DFT results

## cubic barium titanate (No. 221)
GGA-PBEsol results
unit cell dimension a: 3.982 Å
mass density: 6.133 g/cm3
mean distance to the closest neighbouring atom: 2.156 Å
shortest O–X distance (X in the first shell): 1.991 Å
longest O–X distance (X = first-shell neighbor): 1.991 Å
measured: a = 3.996 Å (cubic perovskite), density 6 g/cm³ (cubic perovskite, approximate)

## Ga₂Al₅As₇ (No. 5), +1.5% biaxial strain in the (100) plane
GGA-PBE results
me*: 0.09 m_0

## MoPI (P-6m2)
LDA results
density of states N(E) averaged over approximately EF ± 0.2 eV: 0.889 states/eV per atom
spin polarization near the Fermi level: 51.50 %
largest atomic spin magnetic moment: 1.543 Bohr magnetons

## calcium magnesium silicide (CaMgSi) (No. 62), +1.6% uniaxial strain along [001]
HSE results
remark: doubtful: the step to a band edge, which was taken from another method's bands, may not hold here
calculated lowest direct band-gap energy E_dir: 0.434 eV
measured: unstrained CaMgSi (Pnma): band gap 0.26 eV (photoemission)

## h-boron nitride, -3% uniaxial strain along [1-100]
HSE06@PBE results
calculated energy band gap: 4.9 eV
measured: unstrained BN (hexagonal, P63/mmc): band gap 6.4 eV (approximate)

## GaBNSb (No. 156), +1.8% shear strain between [11-20] and [1-100]
PET-OMat-S (machine-learned potential) results
elastic strain energy: 0.872 meV per atom
shear stress τ: 1.050 GPa

## WMoO6 (P4/mmm), at 7.5 GPa
vdW-DF2 results
V/N: 14 Å³/atom

## Ni₂PdCuSn₄ (No. 10)
GGA-PBEsol results
density of states N(E) averaged over approximately EF ± 0.2 eV: 0.458 states/eV per atom

## InAlS₃ (No. 155)
LDA results
harmonic mean of the directional hole effective masses: 0.639 m_0

## SnGe2SiO8 (Pmmm)
SevenNet-l3i5 (machine-learned potential) results
remark: without LO-TO splitting
top zone-centre optical mode: 874 cm⁻¹

## Na₂VCS (No. 187)
GGA-PBEsol results
magnetic moment: 0.2 μB/atom

## RuCo₂NiSi₈ (No. 8), +4.5% shear strain between [001] and [010]
SevenNet-0 (machine-learned potential) results
remark: doubtful: it relaxed to a cell whose proportions differ from the given one's by over 8%
elastic strain energy: 1.833 meV per atom
shear stress τ: 1.001 GPa

## NiCu (No. 12), +2.4% shear strain between [001] and [010]
EAM (force field) results
elastic strain energy: 1.617 meV per atom
shear stress τ: 1.878 GPa

## ordered Sb₂S₁.₅Se₀.₅Te, freestanding sheet, +2.4% uniaxial strain in its plane, at right angles to a shortest lattice vector, other dimensions held
LDA results
remark: doubtful
VBM depth below vacuum: 5.4 eV

## ordered PtPdGe₀.₅Si₁.₅ (No. 6), -4.5% biaxial strain in the (001) plane, other dimensions held
GGA-PBEsol results
density of states N(E) averaged over approximately EF ± 0.2 eV: 0.253 states/eV per atom

## In₃Cu₅O₄ (No. 5)
r²SCAN results
unit cell dimension a: 6.125 Å
unit cell dimension b: 7.358 Å
cell parameter along the c axis: 8.876 Å
mass density: 6.071 g/cm3
mean distance to the closest neighbouring atom: 1.949 Å
lattice parameter β (conventional cell): 96.67 degrees